Simulation summary

Calculations on LiGa (Fd-3m) with DFT-LDA yield a formation energy of -0.39 eV per atom. Experiment gives it a formation enthalpy of -69 kJ/mol (by direct reaction calorimetry).

Calculations on CuCrF5 (#62) with PBE+U yield a largest spin moment on one atom of 2.960 μB.

Calculations on ScCrH2 (#47) with DFT (PBE) yield a theoretical band gap of 0.00 eV.

Calculations on WMo3Se6Te2 (P3m1) (+2% uniaxial strain along [1-100], other dimensions held) with rev-vdW-DF2 yield a hole mass (harmonic mean over directions) of 1.147 m_e, an energy relative to the unstrained cell of 4.085 meV/atom and a uniaxial stress, positive in tension of 3.098 GPa.

Calculations on a sheet of WMoS2Te2 (under an in-plane biaxial strain of +1.2%) with rev-vdW-DF2 yield a theoretical smallest direct gap of 1.146 eV.

With rVV10, we obtain for Ga2Al4N3Sb3 (#156) a theoretical band gap of 0.00 eV.

Calculations on Bi6TeSe5 (#156) with GFN1-xTB (tight binding) yield a volume of 27.4 Å³ per atom.

With PET-OMat-S (machine-learned potential), we obtain for InGa3N4 (#156) a volume of 12.8 Å³ per atom.